With DFT-r2SCAN, we obtain for AuCu3-type ThSn3 (Pm-3m) a mean atomic volume of 26.7 Å3/atom. In experiments on it, the volume is 26.31 Å³/atom (diffraction).

With DFT-r2SCAN, we obtain for Zr3Nb2Ir3 (P63/mcm) a mean atomic volume of 18.4 Å3/atom.

With DFT-r2SCAN, we obtain for Hf6MnTe2 (P-62m) a mean atomic volume of 20.6 Å3/atom.

With DFT-r2SCAN, we obtain for Zr2Ni2Pd (P4/mbm) a mean atomic volume of 15.9 Å3/atom.

Calculations on Bi<sub>14</sub>WO<sub>24</sub> (#1) with DFT-r2SCAN yield a mean atomic volume of 17.1 Å3/atom.

Calculations on ordered RbMg<sub>0.5</sub>Zn<sub>0.5</sub>F<sub>3</sub> (#225) with DFT-r2SCAN yield a mean atomic volume of 13.6 Å3/atom.

Calculations on Sr2CuFeO6 (P4/mmm) with r2SCAN+U yield a mean atomic volume of 11.3 Å3/atom.

With r2SCAN+rVV10, we obtain for Sr<sub>3</sub>GeO (#74) a mean atomic volume of 25.4 Å3/atom. As measured, Sr3GeO (Pnma) has a volume of 25.73 Å³/atom (diffraction).

Calculations on Si(NH<sub>3</sub>)<sub>2</sub>F<sub>4</sub> (#14) with r2SCAN+rVV10 yield a mean atomic volume of 8.6 Å3/atom.

With DFT-r2SCAN, we obtain for LaYSn (#139) a mean atomic volume of 32.5 Å3/atom.

Calculations on B2 CaCd (Pm-3m) with DFT-r2SCAN yield a mean atomic volume of 27.8 Å3/atom.

With DFT-r2SCAN, we obtain for CrNi<sub>4</sub>Zn<sub>3</sub> (#123) a mean atomic volume of 11.6 Å3/atom.